Computed values

sX-LDA predicts that Al5 As3 In1 Sb3 in P3m1, No. 156 has a computed E$_g$ of 0.66 eV. QSGW predicts that Ba1 O3 Pd1 in P6$_3$mc, No. 186 (+2.4% axial strain in the [11-20] direction) has a computed E$_g$ of 4.08 eV. optB86b-vdW predicts that Ge1 V1 Zr1 in P4/nmm, No. 129 has a computed E$_g$ of 0.00 eV. MS-B86bl gives Cd1 Mn4 Nb1 in F-43m, No. 216 (at the lattice parameters of NbMn$_4$In) a computed E$_g$ of 0.00 eV. HSE gives Ga2AsBi in I-42d (on the lattice of Al2AsBi) a computed E$_g$ of 0.00 eV. r²SCAN predicts that Ag1 Cd2 Ir2 Mg1 in I4mm, No. 107 has a computed E$_g$ of 0.00 eV. HSE predicts that Cu2Ga2STe3 in C2 has a computed E$_g$ of 1.45 eV. HISS+SOC gives Au2InGaSe4 in I-4 a computed E$_g$ of 0.43 eV. BEEF-vdW gives Ni6 Sn1 Ta1 in P4/mmm, No. 123 (at the lattice parameters of TaPt$_6$Sn) a computed E$_g$ of 0.00 eV. In experiments on PtS2 (P-3m1), the band gap is 0.95 eV (layer-type structure). HSE predicts that platinum disulfide in P6$_3$mc, No. 186 has a computed E$_g$ of 1.56 eV. r²SCAN predicts that Ba2 Cd2 O2 Se1 Te1 in P3m1, No. 156 has a computed E$_g$ of 1.32 eV. HSE gives Pb1 S5 Sn4 in C2/m, No. 12 (at the lattice parameters of PbSn$_4$Se$_5$) a computed E$_g$ of 0.37 eV. GW (G0W0@HSE06) predicts that YScIn2N4 in Pmm2 (-3% uniaxial strain along [001]) has a computed E$_g$ of 2.66 eV. LC-ωPBE predicts that As2 Li2 Mg1 Zn1 in P-4m2, No. 115 has a computed E$_g$ of 5.72 eV. HSE gives F1 Lu1 Se1 in P4/nmm, No. 129 a computed E$_g$ of 1.99 eV. In experiments on unstrained ZnAl2Se4 (I-4), the band gap is 3.5 eV (single crystal, 298 K). PBEsol+D3(BJ) predicts that ZnAl2Se4 in I-42m (+1% biaxial strain in the (110) plane) has a computed E$_g$ of 1.86 eV. Measurements on unstrained Nb (phase not stated) find a band gap of 0 eV (a metal, no gap). HSEsol gives omega-phase niobium (+3% axial strain in the [1-100] direction) a computed E$_g$ of 0.00 eV. DFT-LDA predicts that Ag1 P1 S1 in Pnma, No. 62 has a computed E$_g$ of 0.00 eV. HSE06+D3(BJ) predicts that C2 S1 Se2 Ta4 Te1 in Cm, No. 8 has a computed E$_g$ of 0.00 eV. HSE gives ordered MgP$_{0.5}$Sb$_{1.5}$ in Cmc2$_1$, No. 36 a computed E$_g$ of 0.67 eV. HSE predicts that Ba1 Ca1 Mo2 O8 in I-4, No. 82 has a computed E$_g$ of 5.09 eV. PBEsol+DMFT gives HfTiSi4 in C2/m a computed E$_g$ of 0.00 eV. When HgO (Pnma) is measured, the band gap is 1.9 eV (powder). DFT-LDA predicts that montroydite (mercuric oxide) has a computed E$_g$ of 1.03 eV. GLLB-SC gives In2GaP3 in P3m1 (-2.25% biaxial strain in the (0001) plane) a computed E$_g$ of 1.39 eV.